At the SevenNet-l3i5 (machine-learned potential) level, CaTa2O6 [P4/mmm] shows a lowest optical phonon frequency at Γ (imaginary shown as negative) of -59.38 cm⁻¹.
According to DFT (PBEsol), Ag2CdZrS4 [I-42m] has an effective mass of electrons of 0.86 m₀.
At the DFT (PBEsol) level, α-sodium ferrite (remark: not the ground state) shows a V/N of 10.5 Å^3/atom. Measurements on NaFeO2 (Pna21) find a volume of 13.60 Å³/atom (diffraction).
According to HSE03, copper difluoride [Cmce] has a total magnetic moment per atom of 0.33 Bohr magnetons per atom.